DFT results

Q: What does r²SCAN give for Sr2PdGa3 (Fmmm)?
A: The N(E) within ~0.4 eV of EF is 0.595 states/eV per atom.

Task: estimate the HSE06 result for MnN (I4/mmm) (+2% biaxial strain in the (100) plane, other dimensions held).
Answer: N(E) within ~0.4 eV of EF 0.203 states/eV per atom and largest on-site spin moment 3.649 Bohr magnetons
As measured, unstrained MnN (theta-MnN, tetragonally distorted NaCl type, I4/mmm) has an ordered moment of 3.3 μB (for Mn, 300 K, neutron powder diffraction).

Task: estimate the optPBE-vdW result for pyrochlore Y2V2O7 (at 6 gigapascals) (remark: doubtful).
Answer: N(E) within ~0.4 eV of EF 0.475 states/eV per atom

Q: What does BEEF-vdW give for TiIrO4 (Cmmm)?
A: The N(E) within ~0.4 eV of EF is 0.384 states/eV per atom.

Q: What does LDA give for NbPt4Se8Te2 (P3m1)?
A: The N(E) within ~0.4 eV of EF is 0.356 states/eV per atom.

Task: estimate the r²SCAN result for SrRu2GeAs (Cm).
Answer: N(E) within ~0.4 eV of EF 0.451 states/eV per atom and relative energy vs. I4mm ordering 3.216 meV per atom

Task: estimate the PBEsol result for Ta2OsIr2NiZn2 (C222).
Answer: N(E) within ~0.4 eV of EF 0.422 states/eV per atom

Task: estimate the rMS-RPBEl result for ordered Ge2.5Si2.5C2 (R3m).
Answer: N(E) within ~0.4 eV of EF 0.149 states/eV per atom